{"formula": "chalcopyrite BeGeN₂", "xc": "LDA", "enthalpy of formation [eV per atom]": -1.0}
{"formula": "MgZnSe₂", "sg": "R3m", "case": "(0001) plane strained biaxially by -2.4%", "xc": "PBEsol+U", "computed lowest direct band-gap energy E_dir [eV]": 1.889}
{"formula": "PbP2O6", "sg": "C2/m", "xc": "r2SCAN", "enthalpy of formation [eV per atom]": -1.9}
{"formula": "BeCu₂SnSe₃S", "sg": "P1", "xc": "DD-RSH-CAM", "computed bandgap energy [eV]": 1.7}
{"formula": "Y₃Bi₅O₄", "sg": "C2", "case": "constrained to the Y₃Sc₅O₄ lattice", "xc": "r2SCAN", "mean NN distance [angstrom]": 2.240, "average Bi-site bond length (3 nearest neighbors) [angstrom]": 2.586}
{"formula": "Nb₂MoAu", "sg": "Fm3̄m", "xc": "r2SCAN-L", "V/N [Å3/atom]": 17}
{"formula": "CuAl3As2Te2", "sg": "P-4m2", "xc": "SevenNet-l3i5 (machine-learned potential)", "second-order elastic constant C44 [GPa]": 33.90, "VRH Poisson's ratio": 0.306, "longitudinal acoustic velocity (polycrystalline average) [km/s]": 4.601, "speed of sound (shear waves, polycrystal) [km/s]": 2.431, "θD^el [K]": 274.0}
{"formula": "AgScZr₂", "sg": "Pmm2", "case": "constrained to the MgScZr₂ lattice", "xc": "HSE06", "mean density of states in a window of roughly ±0.2 eV centred on EF [states/eV per atom]": 0.978, "Fermi velocity averaged over the Fermi surface [10⁵ m/s]": 2.654}
{"formula": "In₂AlGaSe₄", "sg": "P1", "xc": "r2SCAN", "remark": "doubtful: this method may have relaxed the cell to another structure than the given one", "computed lowest direct band-gap energy E_dir [eV]": 1.436}
{"formula": "Ag₂In₄Ni₂BiSb₃", "sg": "C2", "xc": "PBEsol", "enthalpy of formation [eV per atom]": 0.0}
{"formula": "LaBiGa₂O₆", "sg": "R3", "xc": "SevenNet-l3i5 (machine-learned potential)", "V/N [Å3/atom]": 12}
{"formula": "LiNbO2", "sg": "P63/mmc", "xc": "SOGGA", "lowest zone-centre optic mode frequency (negative when imaginary) [1/cm]": 73.05, "average high-frequency dielectric constant": 8.529, "n∞ (orientational average)": 2.920}
{"formula": "Na₂O", "sg": "P3̄m1", "experiment": "Na2O (Fm-3m): density 2.395 g/cm³", "xc": "r2SCAN+rVV10", "D_calc [g cm⁻³]": 2.004, "mean NN distance [angstrom]": 2.276, "a [angstrom]": 3.634, "unit cell dimension c [angstrom]": 4.490, "average Na-site bond length (3 nearest neighbors) [angstrom]": 2.276}
{"formula": "La₄Sc₄SeS", "sg": "C2/m", "xc": "r2SCAN", "D_calc [g cm⁻³]": 5.008, "mean NN distance [angstrom]": 2.808, "a [angstrom]": 11.37, "unit cell dimension b [angstrom]": 5.476, "unit cell dimension c [angstrom]": 9.372, "conventional unit cell angle β [°]": 105.8}
{"formula": "SrZnPtO4", "sg": "P2/m", "xc": "PBEsol", "V/N [Å3/atom]": 14}
{"formula": "Na2PdO3", "sg": "C2/m", "xc": "r2SCAN", "remark": "doubtful", "reciprocal of the direction-averaged inverse hole effective mass [m_e]": 2.070}
{"formula": "YSc₂GaN₄", "sg": "Pmm2", "xc": "r2SCAN+rVV10", "reciprocal of the direction-averaged inverse hole effective mass [m_e]": 1.447}
{"formula": "In₂TeS", "sg": "R3m", "xc": "PET-MAD-S 1.6 (machine-learned potential)", "enthalpy of formation [eV per atom]": -0.4}
{"formula": "cubic AlN", "sg": "F4̄3m", "experiment": "AlN (F-43m): smallest direct gap 5.93 eV (film, spectroscopic ellipsometry)", "xc": "evGW0@r2SCAN", "computed lowest direct band-gap energy E_dir [eV]": 6.433}
{"formula": "ZnSnBi₂", "sg": "I4̄2d", "xc": "PBEsol", "bulk modulus K [GPa]": 40}
{"formula": "Ga₂AlSbTe₃", "sg": "Cm", "xc": "r2SCAN+SOC", "V/N [Å3/atom]": 31}
{"formula": "TeO₃", "sg": "R3̄c", "case": "(0001) plane strained biaxially by -1.2%", "xc": "HLE17", "computed lowest direct band-gap energy E_dir [eV]": 1.599}
{"formula": "CuScO₂", "sg": "C2/m", "xc": "r2SCAN", "θD^el [K]": 465.1}
{"formula": "Cu₂GeS₂Se", "sg": "Imm2", "case": "(001) plane strained biaxially by +1%", "xc": "WC", "mean density of states in a window of roughly ±0.2 eV centred on EF [states/eV per atom]": 0.070}
{"formula": "CsIO₃", "sg": "R3m", "experiment": "band gap 4.2 eV (powder)", "xc": "RS-DDH", "computed bandgap energy [eV]": 5.4}
{"formula": "BaMnO₂", "sg": "Cmcm", "xc": "PBEsol", "lowest zone-centre optic mode frequency (negative when imaginary) [1/cm]": 67.92}
{"formula": "Sc₂Ti₄C₃", "sg": "C2/m", "xc": "HSE06", "enthalpy of formation [eV per atom]": -0.7}
{"formula": "Rb3ScCl6", "sg": "R-3", "xc": "TASK", "remark": "doubtful", "reciprocal of the direction-averaged inverse hole effective mass [m_e]": 5.511}
{"formula": "CdGe2ZnO4", "sg": "Pm", "xc": "r2SCAN", "enthalpy of formation [eV per atom]": -1.3}
{"formula": "Tl₂InH₃F₆", "sg": "C2/m", "xc": "HISS", "remark": "doubtful: it includes the strain energy of another functional's geometry", "ΔE_mix vs. R3̄m TlHF₂ and R3̄m InHF₂ [meV atom⁻¹]": -0.097}
{"formula": "ZrPd3Au2", "sg": "Cmmm", "case": "+1% biaxial strain in the (001) plane", "xc": "LDA", "mean density of states in a window of roughly ±0.2 eV centred on EF [states/eV per atom]": 0.351}
{"formula": "MgPb₂SnS₄", "sg": "C2/m", "case": "at a pressure of 3 GPa", "xc": "MACE-MPA-0 (machine-learned potential)", "V/N [Å3/atom]": 23}